Computed values

crystal & symmetry & system & theory & remark & result & experiment \\
\hline
t-elemental selenium & - & +1% equibiaxial strain in (0001) & PBE+D3(BJ) & doubtful & mean electronic relative permittivity 20.02; long-wavelength refractive index (mean over directions) 4.474 & unstrained Se (P3121): electronic permittivity = 10.6 (along c, crystalline, infrared); unstrained Se (trigonal, P3121): refractive index = 3 (middle principal value) \\
TeO3 & R-3c & - & GGA-PBE & doubtful & mean electronic relative permittivity 5.497; long-wavelength refractive index (mean over directions) 2.345 & - \\
BN & F-43m & -1% biaxial strain in the (001) plane & LDA & - & mean electronic relative permittivity 4.528; long-wavelength refractive index (mean over directions) 2.128; birefringence (extraordinary less ordinary index) 0.014 & unstrained BN (cubic (zincblende), F-43m): refractive index = 2.117 (at 589 nm, 300 K); unstrained BN (cubic, F-43m): electronic permittivity = 4.5 (300 K); unstrained BN (hexagonal layered (hBN), P63/mmc): size of the birefringence = 0.9 (single crystal, at 250 nm, optically negative, imaging spectroscopic ellipsometry) \\
Ba$_2$ZrSnO$_6$ & P4/mmm & +3% equibiaxial strain in (100) & GGA-PBEsol & - & mean electronic relative permittivity 4.888 & - \\
wurtzite zinc monoselenide & P6$_3$mc & ε = +1% along [0001], all other strain components zero & GGA-PBEsol & doubtful & mean electronic relative permittivity 7.359; long-wavelength refractive index (mean over directions) 2.713 & unstrained ZnSe (F-43m): refractive index = 2.4 (infrared); unstrained ZnSe (phase not stated): electronic permittivity = 5.9 (optical dielectric constant) \\
Sn$_3$S$_2$Se$_4$ & R3 & pressure: 2 GPa & PBE+D3(BJ) & doubtful & mean electronic relative permittivity 13.03; long-wavelength refractive index (mean over directions) 3.610 & - \\
GeSiO$_4$ & Cmmm & - & PBE+D3 & - & mean electronic relative permittivity 3.860 & - \\
α-calcium difluoride & - & -1% equibiaxial strain in (001) & GGA-PBEsol & - & mean electronic relative permittivity 2.291; long-wavelength refractive index (mean over directions) 1.514; birefringence (extraordinary less ordinary index) 0.007 & CaF2 (Fm-3m): size of the birefringence = 0.0025 (evaporated film, from columnar microstructure, optic axis normal to film); unstrained CaF2 (Fm-3m): refractive index = 1.434 (average index); unstrained CaF2 (fluorite, Fm-3m): electronic permittivity = 2.06 (at optical frequencies) \\